r2SCAN run on Ba3Ag5 [Cmcm], (110) surface, 8.9 Å film finished: D(E) averaged from about 0.2 eV below to about 0.2 eV above EF = 0.547 states/eV per atom
PBEsol run on Ba6IrPt [R-3], (10-10) face, 11.0 Å thick finished: D(E) averaged from about 0.2 eV below to about 0.2 eV above EF = 0.840 states/eV per atom
PBEsol run on ZrInSn2 [P4/mmm], (110) surface, 5.5 Å film (remark: doubtful) finished: D(E) averaged from about 0.2 eV below to about 0.2 eV above EF = 0.822 states/eV per atom
r2SCAN+rVV10 run on ordered WS0.5Te1.5 [Pm], 2D sheet, 1L nanosheet finished: D(E) averaged from about 0.2 eV below to about 0.2 eV above EF = 0.193 states/eV per atom
r2SCAN run on MoMn2Ga [P4/mmm], (110) face, 8.4 Å thick (remark: doubtful) finished: D(E) averaged from about 0.2 eV below to about 0.2 eV above EF = 0.681 states/eV per atom, spin polarization ratio near the Fermi energy = 3.61 %, max. atomic spin moment ms = 3.716 μB
HSE06 run on ZrCoGe [Pnma], (010) face, 5.8 Å thick finished: D(E) averaged from about 0.2 eV below to about 0.2 eV above EF = 0.390 states/eV per atom
vdW-DF3-opt1 run on GaSb, (100) film, about 14 Å thick, with P for the outermost Sb finished: D(E) averaged from about 0.2 eV below to about 0.2 eV above EF = 0.413 states/eV per atom
LDA run on hcp Co [P63/mmc] finished: D(E) averaged from about 0.2 eV below to about 0.2 eV above EF = 0.898 states/eV per atom, spin polarization ratio near the Fermi energy = -46.42 %, max. atomic spin moment ms = 1.554 μB, MAE per atom (> 0 for easy axis) = -0.012 meV/atom, magnetocrystalline anisotropy energy per unit volume (positive values favor an easy axis) = -0.196 MJ/m³, orbital moment m_orb of the most strongly magnetic element = 0.063 μB [experiment: ordered moment = 1.71 μB (powder, for Co), magnetic anisotropy constant = 0.412 MJ/m³ (hexagonal, 298 K)]
MS-B86bl run on BaIrSnGe [P4/nmm], (100) face, 10.5 Å thick finished: D(E) averaged from about 0.2 eV below to about 0.2 eV above EF = 0.460 states/eV per atom
PBEsol run on rhombohedral Po finished: D(E) averaged from about 0.2 eV below to about 0.2 eV above EF = 0.572 states/eV per atom, average vF = 15.84 10⁵ m/s
r2SCAN run on Ag3Sn4 [C2/m], (001) face, 16.6 Å thick (remark: doubtful) finished: D(E) averaged from about 0.2 eV below to about 0.2 eV above EF = 0.374 states/eV per atom
r2SCAN+SOC run on Ta8Nb [I4/mmm], (110) surface, 7.0 Å film finished: D(E) averaged from about 0.2 eV below to about 0.2 eV above EF = 1.401 states/eV per atom